- Ca1 Mg3 O4 (Pmmm, no. 47), V_O (q = 0) defect (site 2 of 3), simulation box of 32 atoms: HSE calculated widest gap near the Fermi level 3.558 eV, calculated gap between filled and empty levels 3.558 eV
- Cl4 Cu1 Li3 (R3m, no. 160), V_Li (q = 0) defect (site 3 of 3), simulation box of 32 atoms: DD-RSH-CAM (remark: doubtful: a hybrid seldom loses a moment, so this one has probably kept a false state from its start) calculated widest gap near the Fermi level 5.706 eV, calculated gap between filled and empty levels 0.000 eV, net spin moment of the cell 0.000 μB, largest spin moment on one atom 0.156 μB
- Cd3 Hg1 S8 Zn4 (Pm, no. 6), Au_Zn defect (site 1 of 4), site fraction 1/8: HSE (remark: doubtful) calculated widest gap near the Fermi level 1.154 eV, net spin moment of the cell 1 μB, largest spin moment on one atom 0.243 μB
- Al1 Mg1 N1 O1 (Pca21, no. 29), Ga_Al defect, with 25% gallium: r²SCAN calculated widest gap near the Fermi level 3.358 eV, calculated gap between filled and empty levels 3.358 eV
- As4 Ga8 P3 Sb1 (Pm, no. 6), V_Ga (q = 0) defect (site 3 of 8), simulation box of 32 atoms: HSE calculated widest gap near the Fermi level 0.859 eV, calculated gap between filled and empty levels 0.000 eV
- Hg2 S6 Te1 Zn5 (R3m, no. 160), V_Hg (q = 0) defect (site 1 of 2), simulation box of 42 atoms: HSE calculated widest gap near the Fermi level 1.282 eV, calculated gap between filled and empty levels 0.000 eV, largest spin moment on one atom 0.107 μB
- germanium carbide (P-6m2, no. 187), Si_Ge defect (3-fold site), site fraction 1/16: DFT-LDA calculated widest gap near the Fermi level 0.478 eV, calculated gap between filled and empty levels 0.478 eV
- Al2 In1 N6 Sc3 (P-3m1, no. 164), Al_Sc (q = 0) defect (site 2 of 2), simulation box of 48 atoms: HSE calculated widest gap near the Fermi level 2.475 eV, calculated gap between filled and empty levels 2.475 eV
- Ir3Si7 (Im-3m), neutral Si vacancy (next to 3 Ir and 1 Si), 40-atom cell: r²SCAN+D3(BJ) calculated widest gap near the Fermi level 0.379 eV, calculated gap between filled and empty levels 0.000 eV
- In5AlAs6 (Pm): DD-RSH-CAM calculated widest gap near the Fermi level 0.696 eV, calculated gap between filled and empty levels 0.696 eV
- P4N6O (Pnnm), Sb substituting for P (next to 4 N), 1 in 16: HSE calculated widest gap near the Fermi level 4.497 eV, calculated gap between filled and empty levels 4.497 eV
- Al2 Bi1 La1 O6 (Imm2, no. 44), P_O defect (site 2 of 3), with 16.7% phosphorus: HSE calculated widest gap near the Fermi level 1.111 eV, calculated gap between filled and empty levels 0.000 eV
- delafossite ScCuO2 (R-3m), Nb substituting for Sc, 1 in 7: HSE calculated widest gap near the Fermi level 1.799 eV, calculated gap between filled and empty levels 1.258 eV [experiment: undoped ScCuO2 (3-layer polytype, R-3m): optical gap = 3.88 eV (powder, UV-vis absorption spectra)]
- Al1 H1 O4 Sr3 (I4/mcm, no. 140), N_O defect, site fraction 1/16: r²SCAN+D3(BJ)-ATM calculated widest gap near the Fermi level 2.989 eV, calculated gap between filled and empty levels 1.765 eV
- ZrSi3O8 (Cmmm): GW (G0W0 from HSE06) calculated widest gap near the Fermi level 5.631 eV, calculated gap between filled and empty levels 5.631 eV
- Al4 As3 P1 (Amm2, no. 38), N_P defect, site fraction 1/4: HSE06@PBE calculated widest gap near the Fermi level 1.626 eV, calculated gap between filled and empty levels 1.626 eV
- CuV2F12, sheet: HISS calculated widest gap near the Fermi level 5.086 eV, calculated gap between filled and empty levels 5.086 eV, largest spin moment on one atom 0.872 μB
- NaLi2BiBr6 (R3), neutral Bi interstitial, 40-atom cell: HSE calculated widest gap near the Fermi level 2.666 eV, calculated gap between filled and empty levels 0.000 eV
- NaAg2BiBr6 (R3), neutral O interstitial, 30-atom cell: TASK calculated widest gap near the Fermi level 2.477 eV, calculated gap between filled and empty levels 2.477 eV
- BaLa2FeS5 (I4/mcm), Al substituting for Fe, 1 in 4: HSE (remark: doubtful) calculated widest gap near the Fermi level 0.967 eV
- high-pressure clinoenstatite (magnesium metasilicate): HSE12 calculated widest gap near the Fermi level 7.208 eV, calculated gap between filled and empty levels 7.208 eV [experiment: MgSiO3 (enstatite, Pbca): band gap = 8.8 eV (300 K, normal-incidence specular reflectance)]
- Ac1 Bi1 Cd2 O6 (R3, no. 146), Ag_Cd defect (site 2 of 2), site fraction 1/6: r²SCAN+D3(BJ) calculated widest gap near the Fermi level 1.832 eV, calculated gap between filled and empty levels 0.000 eV
- Sr2CdAsSb (Cmc21), Se substituting for Sb, 1 in 6: HSE calculated widest gap near the Fermi level 0.955 eV, calculated gap between filled and empty levels 0.000 eV
- Cd2 F5 K1 (Immm, no. 71), Br_F defect (3-fold site), site fraction 1/20: HSE calculated widest gap near the Fermi level 4.513 eV, calculated gap between filled and empty levels 4.513 eV